Simulation summary

r²SCAN0 run on cubic sodium tungstate finished: atomic volume = 13.2 Å3/atom [experiment: volume = 13.59 Å³/atom (298 K, diffraction)]
r2SCAN run on Li3BaMnN3 (space group R-3) finished: largest atomic magnetic moment = 1.79 μ_B, spontaneous magnetization = 0.00 T